Calculated properties

Formula, Space group, System, Functional, Volume per atom [Å3/atom], measured
MoW, "P4/mmm, #123", periodic 3/3 multilayer, PBEsol, 15.5, -
NiSi, "Pmmn, #59", -, PBEsol, 11.3, NiSi (Pnma): volume = 12.10 Å³/atom (diffraction)
Ga2PSb, "C2/m, #12", -, MACE-MPA-0 (machine-learned potential), 20.3, -
VCrPt2, P4/mmm, 2 + 2 superlattice, PBEsol, 13.5, -